First-principles data

Formula & Symmetry & Case & measured & Functional & Remark & Result \\
\hline
cubic ZnO (zinc oxide) & F4̄3m, no. 216 & -1% biaxial strain in the (111) plane & unstrained ZnO (zinc blende, F-43m): band gap = 3.27 eV & PBEsol & - & computed lowest direct band-gap energy E_dir 0.616 eV \\
ZB indium phosphide & - & - & hole mass = 0.4 m_e (sphalerite) & PBEsol & - & harmonic mean of the directional hole effective masses 0.112 m_e \\
B1 calcium selenide & - & - & - & r²SCAN & - & cell volume per atom 26.2 Å3/atom \\
hexagonal WTa₂CN₂ & P6̄m2, no. 187 & - & - & PBEsol & - & cell volume per atom 10.6 Å3/atom \\
D022 titanium trialuminide & I4/mmm, no. 139 & at 6 GPa & - & EAM (force field) & doubtful: it relaxed to a cell whose proportions differ from the given one's by over 8% & frequency of the lowest Γ-point optical mode (negative values denote imaginary frequencies) 241.3 cm^-1 \\
rhombohedral HgSrO₂ & R3̄m, no. 166 & +1.5% biaxial strain in the (0001) plane & - & WC & - & computed VBM–CBM gap 2.26 eV \\
cubic TiSi (titanium monosilicide) & Fm3̄m, no. 225 & - & - & PET-OMAD-S (machine-learned potential) & - & incompressibility 114 GPa \\
fcc platinum & - & +3% biaxial strain in the (001) plane & unstrained Pt (Fm-3m): volume = 15.08 Å³/atom (diffraction) & PBE & - & cell volume per atom 15.8 Å3/atom \\
tetragonal BaS₃ (barium trisulfide) & P4̄2₁m, no. 113 & - & - & PBEsol & - & average electron effective mass 0.54 m_e \\
diamond-cubic germanium & - & +1.5% biaxial strain in the (001) plane, other dimensions held & - & PW91 & - & strain-induced change in total energy 4.382 meV/atom; mean in-plane stress (negative in compression) 1.953 GPa \\
w-boron nitride & P6₃mc, no. 186 & - & BN (hexagonal layered, P63/mmc): smallest direct gap = 6.36 eV (film, 300 K, photocurrent excitation spectroscopy) & PBE0 & - & computed lowest direct band-gap energy E_dir 10.75 eV \\
MgZnO2 & P3m1 & - & - & PBEsol+D3 & - & average electron effective mass 0.24 m_e \\